First-principles data

Q: What does GGA-PBEsol give for In3PSb2 [P3m1]?
A: The volume is 31.4 Å³/atom.

Q: What does GGA-PBE give for Mg4HgO5 [Immm]?
A: The volume is 11.1 Å³/atom.

Q: What does GGA-PBEsol give for InGaSb2 [P3m1]?
A: The volume is 32.1 Å³/atom.

Q: What does GFN1-xTB (tight binding) give for TiWS2Se2 [P-6m2]?
A: The volume is 17.7 Å³/atom.

Q: What does r²SCAN+D3(BJ) give for HfZrTi2Te8 [P2/m]?
A: The volume is 28.7 Å³/atom.

Q: What does r²SCAN give for rock-salt BaS (at 3 GPa)?
A: The volume is 31.2 Å³/atom.
Experimentally, BaS (Fm-3m) at ambient pressure has a volume of 32.58 Å³/atom (diffraction).

Q: What does GGA-PBE give for CaCdPb [P-62m]?
A: The volume is 28.7 Å³/atom.

Q: What does PBE+D3(BJ) give for WSSe [Cm]?
A: The volume is 18.7 Å³/atom.

Task: estimate the GGA-PBE result for Ni2MnGa [Fm-3m].
Answer: volume 12.2 Å³/atom

Q: What does PET-OMat-S (machine-learned potential) give for BaSrTi2O6 [P4/mmm] (P4/mmm order with 33% unlike pairs)?
A: The volume is 12.7 Å³/atom.

Q: What does GGA-PBEsol give for Si3Ge2Sn [P3m1] (+1.5% axial strain in the [1-100] direction)?
A: The volume is 23.3 Å³/atom.

Q: What does PET-MAD-S 1.6 (machine-learned potential) give for K2TaNbO6 [Pm] (-2.25% biaxial strain in the (001) plane)?
A: The volume is 12.8 Å³/atom.

Q: What does GGA-PBEsol give for Cd2PCl [R3m]?
A: The volume is 27.2 Å³/atom.

Task: estimate the PET-OMAD-S (machine-learned potential) result for chalcopyrite ZnSiP2 [I-42d].
Answer: volume 18.7 Å³/atom

Task: estimate the GGA-PBE result for Cu2In2Se3S [C2].
Answer: volume 24.4 Å³/atom

Q: What does GGA-PBE give for KRbMn2F6 [Fm-3m]?
A: The volume is 15.6 Å³/atom.